Simulation summary

B20 RuGe (space group P2$_{1}$3) / DFT-r2SCAN / calculated band gap 0.19 eV [lab value: band gap 0.15 eV (B20 cubic, ceramic, electrical resistivity)]
MgKCsSe$_{2}$ (space group P-4m2), same cell size and shape as CsKMgTe$_{2}$ / DFT-PBEsol (remark: doubtful) / orientationally averaged electronic relative permittivity ε$_{r}$,∞ 4.575 / n$_{avg}$ (long-wavelength limit, mean over directions) 2.139
GaCoZn$_{4}$O$_{7}$ (space group P6$_{3}$/mmc) / PBE+U / length of lattice vector a 3.254 Å / c-axis lattice parameter 33.19 Å
ordered Ga$_{0.5}$Al$_{0.5}$Sb (space group P-4m2) / SevenNet-l3i5 (machine-learned potential) / formation enthalpy -0.15 eV per atom